[DFT-PBEsol] Mo3NbTi2 (Cmmm, orthorhombic), +1.2% isotropic strain within the (001) plane: volume = 16 Å³/atom
[DFT-PBEsol] Al3AsGaP3 (R3m, rhombohedral): lattice constant a = 3.899 Å, lattice constant c = 38.22 Å, ρ = 3.153 g/cc, nearest-neighbor distance averaged over all atoms = 2.374 Å, smallest first-neighbour distance of phosphorus = 2.363 Å, longest P–neighbour distance in the first coordination sphere = 2.379 Å
[optB88-vdW] AuScSe2 (P3m1), on the lattice of AuInSe2 (remark: doubtful: the gap is so narrow that the bands may be crossed or inverted): computed energy band gap = 0.1 eV
[rigid-ion Morse (force field)] Mg2O3Zn (P-3m1, trigonal), +1% isotropic strain within the (0001) plane: volume = 11 Å³/atom
[PET-OMat-S (machine-learned potential)] Si2TiW (R-3m, rhombohedral) (remark: without LO-TO splitting): highest phonon wavenumber at q = 0 (without LO–TO splitting) = 382 1/cm
[DFT (r2SCAN)] LaPb2TaO6 (Fm-3m): formation energy from the elements = -2.4 eV per atom
[SevenNet-0 (machine-learned potential)] beta′-AgMg, -0.75% isotropic strain within the (111) plane (remark: without LO-TO splitting): highest phonon wavenumber at q = 0 (without LO–TO splitting) = 180 1/cm
[DFT-PBEsol] Mo3W2 (C2/m, monoclinic): average DOS within approximately ±0.2 eV of the Fermi level = 0.544 states/eV per atom
[MACE-MPA-0 (machine-learned potential)] LaAgO3 (P63cm) (remark: doubtful): formation energy from the elements = -1.9 eV per atom
[DFT-PBEsol] GaAl2B3N6 (P3m1), +3% shear strain between [11-20] and [1-100]: harmonic mean of the directional hole effective masses = 0.711 m_0, energy difference ΔE with respect to the unstrained lattice = 2.983 meV per atom, τ_shear = 3.765 GPa
[DFT-PBEsol] Mo2N4TiZr (Pmm2, orthorhombic), with the lattice vectors of Cr2ZrTiN4: nearest-neighbor distance averaged over all atoms = 2.094 Å, mean distance between the molybdenum site and the 6 closest atoms = 2.126 Å
[DFT-PBEsol] Co7Ge6Ti4 (Im-3m, cubic), +2% strain applied along the [111] axis: lattice constant a = 7.585 Å, ρ = 7.915 g/cc, nearest-neighbor distance averaged over all atoms = 2.428 Å, smallest first-neighbour distance of titanium = 2.657 Å, longest Ti–neighbour distance in the first coordination sphere = 2.762 Å, avg. transverse strain εT = -0.460 %
[GW (G0W0@PBE)] STeW (R3m, rhombohedral): computed lowest direct band-gap energy E_dir = 2.043 eV
[PET-OMat-S (machine-learned potential)] β-Ga2O3 (C2/m): volume = 11 Å³/atom [experiment: volume 10.44 Å³/atom (273 K, diffraction)]
[PET-MAD-S 1.6 (machine-learned potential)] MgPbS3Zn (P3m1, trigonal): stiffness matrix element C44 = 27.41 GPa, VRH Poisson's ratio = 0.410, speed of sound (longitudinal, polycrystalline) = 4.153 km s⁻¹, transverse sound velocity vt of the polycrystalline aggregate = 1.624 km s⁻¹, Debye temperature ΘD from the average sound velocity = 202.2 K
[rev-vdW-DF2] MoTe4W (P-6m2, hexagonal), +2% isotropic strain within the (0001) plane (remark: without LO-TO splitting): highest phonon wavenumber at q = 0 (without LO–TO splitting) = 279 1/cm